Calculated properties

With MACE-MPA-0 (machine-learned potential), we obtain for Ti3Pt4 (I4/mmm) (remark: without LO-TO splitting) a highest-frequency Γ mode without LO–TO splitting of 256 1/cm.
With rVV10, we obtain for Hf2PtS6 (P-3m1) (-2% [11-20] uniaxial strain) (remark: without LO-TO splitting) a highest-frequency Γ mode without LO–TO splitting of 327 1/cm.
With GGA-PBEsol, we obtain for pyrochlore Lu2Ti2O7 (+0.5% [001] uniaxial strain) (remark: without LO-TO splitting) a highest-frequency Γ mode without LO–TO splitting of 785 1/cm.
Calculations on Mg2Sn2P3As (C2) (+1.5% equibiaxial strain in (001)) with HISS (remark: without LO-TO splitting) yield a highest-frequency Γ mode without LO–TO splitting of 362 1/cm.
Calculations on B2 PdCu (Pm-3m) with GGA-PBEsol (remark: without LO-TO splitting) yield a highest-frequency Γ mode without LO–TO splitting of 223 1/cm.
With SevenNet-0 (machine-learned potential), we obtain for Ba3Bi2O5Se (P4/mmm) (remark: without LO-TO splitting) a highest-frequency Γ mode without LO–TO splitting of 491 1/cm.
With SevenNet-l3i5 (machine-learned potential), we obtain for Sr2SiF8 (C2/m) (+3% [001] uniaxial strain) (remark: without LO-TO splitting) a highest-frequency Γ mode without LO–TO splitting of 782 1/cm.
With r2SCAN+D3(BJ), we obtain for Hf2ZrSe2Te4 (P3m1) (-1.6% [11-20] uniaxial strain) (remark: without LO-TO splitting) a highest-frequency Γ mode without LO–TO splitting of 241 1/cm.
Calculations on Ni2AuCd (P4/mmm) (+1% axial strain along [100] at fixed cross-section) with GGA-PBEsol (remark: without LO-TO splitting) yield a highest-frequency Γ mode without LO–TO splitting of 226 1/cm.
Calculations on Pd2RhIn3 (P-3m1) with r²SCAN (remark: without LO-TO splitting) yield a highest-frequency Γ mode without LO–TO splitting of 163 1/cm.
Calculations on PtSSe (C2/m) (+1.2% equibiaxial strain in (100)) with HSE06+D3(BJ) (remark: without LO-TO splitting) yield a highest-frequency Γ mode without LO–TO splitting of 353 1/cm.
Calculations on AgAlS2 (P3m1) with r²SCAN (remark: without LO-TO splitting) yield a highest-frequency Γ mode without LO–TO splitting of 445 1/cm.
With MACE-MPA-0 (machine-learned potential), we obtain for MgCu2B2 (I4/mmm) (remark: without LO-TO splitting) a highest-frequency Γ mode without LO–TO splitting of 717 1/cm.
Calculations on AuSn (P6/mmm) with vdW-DF2 (remark: without LO-TO splitting) yield a highest-frequency Γ mode without LO–TO splitting of 117 1/cm.
With r2SCAN+D3(BJ), we obtain for CuSeO3 (P-1) (pressure: 8 GPa) (remark: not the ground state; without LO-TO splitting) a highest-frequency Γ mode without LO–TO splitting of 829 1/cm.
Calculations on Cs2RbIrO6 (Fm-3m) with MACE-MPA-0+D3(BJ) (machine-learned potential) (remark: without LO-TO splitting) yield a highest-frequency Γ mode without LO–TO splitting of 764 1/cm.
Calculations on LuOH (R-3m) with GGA-PBEsol (remark: without LO-TO splitting) yield a highest-frequency Γ mode without LO–TO splitting of 1183 1/cm.
Calculations on Nb3Sc2Zn (P4/mmm) with PET-OMat-S (machine-learned potential) (remark: without LO-TO splitting) yield a highest-frequency Γ mode without LO–TO splitting of 205 1/cm.
With GGA-PBEsol, we obtain for MgHgGe2As4 (I-4) (-2.4% uniaxial strain along [001]) (remark: without LO-TO splitting) a highest-frequency Γ mode without LO–TO splitting of 293 1/cm.
Calculations on Cd2GeSiAs4 (I-4) (pressure: 3 GPa) with r²SCAN (remark: without LO-TO splitting) yield a highest-frequency Γ mode without LO–TO splitting of 397 1/cm.
With r²SCAN, we obtain for Rh10SnPb (C2/m) (-1% [100] uniaxial strain) (remark: without LO-TO splitting) a highest-frequency Γ mode without LO–TO splitting of 226 1/cm.
With GFN1-xTB (tight binding), we obtain for ZrSe3 (P2_1/m) (-2% [010] uniaxial strain) (remark: without LO-TO splitting) a highest-frequency Γ mode without LO–TO splitting of 251 1/cm. When unstrained ZrSe3 (monoclinic quasi-1D ZrSe3, P21/m) is measured, the highest zone-centre phonon is 300 cm⁻¹ (Raman scattering).
With r²SCAN, we obtain for Li2ZnGeS4 (I-42m) (fixed Li2ZnGeSe4 cell) (remark: without LO-TO splitting) a highest-frequency Γ mode without LO–TO splitting of 345 1/cm.
Calculations on TiMoN (Imma) with SevenNet-l3i5 (machine-learned potential) (remark: doubtful: it relaxed to a cell whose proportions differ from the given one's by over 8%; without LO-TO splitting) yield a highest-frequency Γ mode without LO–TO splitting of 605 1/cm.
With PET-OMat-S (machine-learned potential), we obtain for SrAl2P2 (R-3m) (fixed SrIn2P2 cell) (remark: without LO-TO splitting) a highest-frequency Γ mode without LO–TO splitting of 376 1/cm.
Calculations on Hf2TiSiO8 (I-4m2) (pressure: 3 GPa) with GGA-PBEsol (remark: without LO-TO splitting) yield a highest-frequency Γ mode without LO–TO splitting of 970 1/cm.
Calculations on Zr4GaSnC2 (P-6m2) with HSE (remark: without LO-TO splitting) yield a highest-frequency Γ mode without LO–TO splitting of 580 1/cm.
With r²SCAN, we obtain for Na2SnTeO6 (R3) (+1% [0001] uniaxial strain) (remark: without LO-TO splitting) a highest-frequency Γ mode without LO–TO splitting of 676 1/cm.
With PET-MAD-S 1.6 (machine-learned potential), we obtain for Al4PAs2Sb (R3m) (remark: without LO-TO splitting) a highest-frequency Γ mode without LO–TO splitting of 425 1/cm.
Calculations on MgPtNiAl (F-43m) with HSE (remark: without LO-TO splitting) yield a highest-frequency Γ mode without LO–TO splitting of 335 1/cm.
With PET-MAD-S 1.6 (machine-learned potential), we obtain for Ba2AgAs (R-3m) (remark: without LO-TO splitting) a highest-frequency Γ mode without LO–TO splitting of 132 1/cm.
With HSE, we obtain for WMoSi2 (Imm2) (remark: without LO-TO splitting) a highest-frequency Γ mode without LO–TO splitting of 440 1/cm.